DFT results

SrPd3Pt2 in Cmmm
functional: MACE-MPA-0 (machine-learned potential)
Hill shear modulus: 49.70 GPa
aggregate Young's modulus Y (VRH): 130.5 GPa
Γ-point frequency of the computational cell's topmost phonon branch: 187.3 cm^-1
SrPt5–SrPd5 mixing energy (P6/mmm endmembers as reference): -24.75 meV/atom
ν_VRH: 0.313
longitudinal sound velocity v_l (polycrystalline): 3.979 km s⁻¹

NaCrSe2 in R-3m, no. 166, Cd incorporated on the Na sublattice (Cd_Na), sublattice concentration 1/7
functional: r²SCAN
substitution energy E_sub: 1.91 eV

YScInN3 in I4mm, (110) surface, 9.4 Å film
functional: r2SCAN+rVV10
electron affinity (EA): 2.59 eV

PtSn4(001) slab in Ccce, no. 68, thickness t = 9.6 Å
functional: PBEsol
DOS near E_F (about ±0.2 eV): 0.567 states/eV per atom

Pt3In7 in Im-3m, no. 229
functional: r²SCAN
lattice parameter a: 9.516 Å
expt.: a = 9.435 Å (D8f)

TiTaO4 in P4/mmm, no. 123
functional: PBEsol
largest local spin magnetic moment μ_spin: 0.685 Bohr magnetons

TiNbC2 in R-3m, no. 166, Hf incorporated on the Nb sublattice (Hf_Nb), sublattice concentration 1/7
functional: PBEsol
lattice parameter a: 3.106 Å
lattice parameter c: 15.15 Å
average distance from the dopant site to its 6 nearest neighbors: 2.237 Å
ΔV/V (per-atom volumes): 0.783 %

hcp Ni in P63/mmc
functional: LDA
DOS near E_F (about ±0.2 eV): 2.023 states/eV per atom
mean Fermi velocity ⟨v_F⟩: 2.090 10⁵ m/s
near-E_F spin polarization: -82.21 %
largest local spin magnetic moment μ_spin: 0.586 Bohr magnetons
expt.: Ni (Fm-3m): ordered moment = 0.62 μB (for Ni, neutron scattering)

WMoSeTe3 in P-3m1, no. 164, S incorporated on the Te sublattice (S_Te) (site 2 of 3), sublattice concentration 1/18
functional: rev-vdW-DF2
substitution energy E_sub: -1.30 eV

rutile vanadium(IV) oxide in P42/mnm, no. 136
functional: PBE
DOS near E_F (about ±0.4 eV): 0.545 states/eV per atom
near-E_F spin polarization: 85.40 %
largest local spin magnetic moment μ_spin: 1.051 Bohr magnetons

CdSnSb2 in R3m, no. 160, Ga incorporated on the Cd sublattice (Ga_Cd), sublattice concentration 1/7
functional: PBEsol
DOS near E_F (about ±0.4 eV): 0.216 states/eV per atom

Cr3TaCN3 in P3m1, Si substituting for C, 1 in 4
functional: r²SCAN
DOS near E_F (about ±0.4 eV): 0.485 states/eV per atom

ordered Ge0.5Si2.5N4 in Pm, no. 6, neutral missing N atom (V_N) (site 6 of 8), 28-atom supercell
functional: PBEsol
mean outward displacement of first-shell atoms from the defect site: -0.051 Å
maximum host-atom displacement: 0.077 Å

AuPt in P4/mmm, (110) surface, 7.9 Å film
functional: AM05
remark: doubtful: it includes the strain energy of another functional's geometry
surface energy γ: 1.59 J/m2

beta-BaZn2As2 in I4/mmm, neutral Zn vacancy, 25-atom cell, from the pure elements
functional: PET-MAD-S 1.6 (machine-learned potential)
formation energy E_f: 1.69 eV

Cu in Fm-3m, Ag substituting for Cu, 1 in 27
functional: PBE
DOS near E_F (about ±0.4 eV): 0.281 states/eV per atom

2H-WSe2 in P63/mmc, Cl substituting for Se, 1 in 16
functional: PET-OMat-S+D3(BJ) (machine-learned potential)
substitution energy E_sub: 0.30 eV

TaMoN2 in P-3m1, no. 164
functional: PET-OMAD-S (machine-learned potential)
Hill shear modulus: 208.8 GPa
aggregate Young's modulus Y (VRH): 518.9 GPa
elastic constant C11: 530.0 GPa
elastic constant C12: 206.9 GPa
elastic constant C13: 213.6 GPa
elastic constant C33: 730.9 GPa

3C-carborundum
functional: MACE-MPA-0 (machine-learned potential)
Γ-point frequency of the computational cell's topmost phonon branch: 813.7 cm^-1
ΔH_mix from the Fd-3m end members C and Si: -277.9 meV/atom

YAl2Si2(11-20) slab in P-3m1, no. 164, thickness t = 8.4 Å
functional: r2SCAN+SOC
work function: 4.02 eV

β-trisilicon tetranitride(0001) slab, thickness t = 5.8 Å
functional: PET-OMAD-S (machine-learned potential)
surface energy γ: 2.75 J/m2
expt.: Si3N4 (phase not stated): mean surface energy = 1.8 J/m² (clean powder surface)

W3GeSi5 in Fmm2, no. 42, neutral missing W atom (V_W) (next to 1 Ge and 9 Si), 27-atom supercell
functional: PBEsol
mean outward displacement of first-shell atoms from the defect site: -0.029 Å
maximum host-atom displacement: 0.105 Å

α-quartz GeO2 in P3121, (0001) surface, 7.6 Å film
functional: PBE0@PBE
calculated bandgap: 5.34 eV
expt.: bulk GeO2 (hexagonal, quartz type, P3121): band gap = 6.6 eV

NbP in I41md, (110) surface, 4.7 Å film
functional: PBE
work function: 4.69 eV